{"compound": "thenardite (Na2O4S)", "space_group": "Fddd, orthorhombic", "system": "+1.5% biaxial strain in the (001) plane", "method": "r2SCAN", "calculated lowest direct band-gap energy E_dir [eV]": 5.739}
{"compound": "Al2AsSb", "space_group": "P-4m2, tetragonal", "method": "r2SCAN+D3(BJ)", "lowest Γ-point phonon frequency excluding acoustic modes (imaginary reported as negative) [cm⁻¹]": 85.71}
{"compound": "AlMn", "space_group": "Pm-3m, cubic", "method": "PBE", "magnetic moment [μ_B/atom]": 0.93}
{"compound": "O6Sr2TiZr", "space_group": "P4/mmm, tetragonal", "method": "SCAN", "remark": "doubtful: it includes the strain energy of another functional's geometry", "E_f [eV per atom]": -3.56}
{"compound": "BiLaLi3P", "space_group": "P3m1, trigonal", "method": "PW91", "remark": "doubtful: it includes the strain energy of another functional's geometry", "E_f [eV per atom]": -0.87}
{"compound": "CHf4N7Ti4", "space_group": "Amm2, orthorhombic", "system": "at 5 GPa", "method": "PBEsol", "cell length a [Å]": 4.353, "b [Å]": 8.713, "unit cell dimension c [Å]": 8.715, "density [g/cc]": 10.20, "average nearest-neighbor distance [Å]": 2.141, "smallest first-neighbour distance of hafnium [Å]": 2.149}
{"compound": "CaO6SrTi2", "space_group": "Pmm2, orthorhombic", "system": "-1.5% biaxial strain in the (001) plane, other dimensions held", "method": "rigid-ion Morse (force field)", "remark": "doubtful", "strain energy [meV/atom]": 6.847, "average in-plane stress (tensile positive) [GPa]": -6.497}
{"compound": "HfZrCN", "space_group": "P1", "method": "MACE-MPA-0 (machine-learned potential)", "E_f [eV per atom]": -1.32}
{"compound": "Br6CsRbSn2", "space_group": "P4/mmm, tetragonal", "system": "+2% biaxial strain in the (100) plane", "method": "r2SCAN", "unit cell dimension c [Å]": 23.79, "density [g/cc]": 3.787, "average nearest-neighbor distance [Å]": 3.165, "smallest first-neighbour distance of bromine [Å]": 2.899, "longest Br–neighbour distance in the first coordination sphere [Å]": 3.018, "(100) out-of-plane strain [%]": -0.562}
{"compound": "TaVO5", "space_group": "Pm", "system": "at 6 GPa", "method": "r2SCAN", "volume per atom [Å³ per atom]": 11.7, "measured": "TaVO5 (Pnma) at ambient pressure: volume 16.19 Å³/atom (diffraction)"}
{"compound": "Sb2SnTe4", "system": "2D form, +3% biaxial strain in its plane", "method": "LDA", "ionization energy [eV]": 5.13}
{"compound": "InSn3", "space_group": "Fm-3m, cubic", "system": "+1.6% uniaxial strain along [111], other dimensions held", "method": "LDA", "remark": "doubtful", "average electron speed at the Fermi level [10⁵ m/s]": 10.64}
{"compound": "CrS4W", "space_group": "P-6m2, hexagonal", "method": "r2SCAN+rVV10", "remark": "doubtful: the gap is so narrow that the bands may be crossed or inverted", "calculated lowest direct band-gap energy E_dir [eV]": 0.472}
{"compound": "ZrPtS2Se2", "space_group": "C2/m", "system": "-1% biaxial strain in the (100) plane", "method": "PBE+D3(BJ)", "cell length a [Å]": 12.34, "b [Å]": 3.645, "unit cell dimension c [Å]": 5.885, "density [g/cc]": 6.797, "average nearest-neighbor distance [Å]": 2.491, "smallest first-neighbour distance of selenium [Å]": 2.553}
{"compound": "In5BN6", "space_group": "P3m1", "method": "r2SCAN", "volume per atom [Å³ per atom]": 14.2}
{"compound": "CGeRb4S2Si2", "space_group": "Cm, monoclinic", "system": "+2.4% uniaxial strain along [100], other dimensions held", "method": "PBEsol+D3(BJ)", "remark": "doubtful", "hole eff. mass (directional harmonic avg.) [m_e]": 1.714}
{"compound": "KLiTe", "space_group": "P4/nmm", "system": "-2% biaxial strain in the (001) plane", "method": "PBEsol", "remark": "without LO-TO splitting", "highest phonon wavenumber at q = 0 (without LO–TO splitting) [cm⁻¹]": 356}
{"compound": "VNbS4", "space_group": "P2/m", "method": "r2SCAN", "DOS within ~0.2 eV of EF [states/eV per atom]": 0.390, "spin polarization near EF [%]": 58.52, "largest on-site spin moment [μ_B]": 1.466}
{"compound": "BiLiSeTe", "space_group": "Pmn2_1, orthorhombic", "system": "+3% uniaxial strain along [001]", "method": "PBE0@PBE", "calculated lowest direct band-gap energy E_dir [eV]": 2.113}
{"compound": "Al2HfO6Sr", "space_group": "R32, rhombohedral", "method": "PBEsol", "electron band mass [m_e]": 0.65}
{"compound": "Al2InSb3", "space_group": "P3m1, trigonal", "system": "+0.5% uniaxial strain along [0001]", "method": "HSE06@PBE", "calculated Eg [eV]": 1.33}
{"compound": "GeO4Ti", "space_group": "P-4m2, tetragonal", "method": "revPBE", "volume per atom [Å³ per atom]": 10.7}
{"compound": "CuAu-ordered AlAs2In", "space_group": "P-4m2, tetragonal", "system": "+2.4% biaxial strain in the (001) plane", "method": "PBEsol", "(001) out-of-plane strain [%]": -2.703}
{"compound": "SiC", "space_group": "P-6m2", "system": "+2.4% biaxial strain in the (0001) plane", "method": "LDA", "remark": "without LO-TO splitting", "highest phonon wavenumber at q = 0 (without LO–TO splitting) [cm⁻¹]": 942, "measured": "unstrained SiC (3-layer polytype, F-43m): highest zone-centre phonon 795 cm⁻¹ (Raman)"}
{"compound": "TiSi", "space_group": "Cmmm", "method": "PBE", "cell length a [Å]": 3.657, "b [Å]": 4.189, "unit cell dimension c [Å]": 3.811, "density [g/cc]": 4.320, "average nearest-neighbor distance [Å]": 2.641, "measured": "TiSi (orthorhombic, Pnma): density 4.32 g/cm³ (theoretical density)"}
{"compound": "WMoCo6", "space_group": "P-6m2", "system": "at 10 GPa", "method": "PBE", "ΔV/V [%]": -3.375}
{"compound": "BiSb3SeTe5", "space_group": "Cm, monoclinic", "system": "-4.5% biaxial strain in the (100) plane, other dimensions held", "method": "HSE06", "calculated Eg [eV]": 0.00}
{"compound": "double perovskite AgCs2F6In", "method": "MACE-MPA-0 (machine-learned potential)", "remark": "without LO-TO splitting", "highest phonon wavenumber at q = 0 (without LO–TO splitting) [cm⁻¹]": 445}
{"compound": "CaP4Pd4Zr", "space_group": "C2/m, monoclinic", "method": "PW91", "DOS within ~0.2 eV of EF [states/eV per atom]": 0.343}
{"compound": "Cr3Li4MgO8", "space_group": "R-3m, rhombohedral", "method": "PBE+U", "volume per atom [Å³ per atom]": 9.1}
{"compound": "Mn2Sb", "space_group": "P4/nmm, tetragonal", "system": "spins ferromagnetic", "method": "PBEsol", "DOS within ~0.2 eV of EF [states/eV per atom]": 0.948, "spin polarization near EF [%]": -5.97, "largest on-site spin moment [μ_B]": 2.858, "measured": "Mn2Sb (Cu2Sb type, P4/nmm): ordered moment 2.13 μB (for Mn, site M(I))"}
{"compound": "AgBiO12V4", "space_group": "P-1, triclinic", "system": "at 5 GPa", "method": "SevenNet-0 (machine-learned potential)", "volume per atom [Å³ per atom]": 12.2}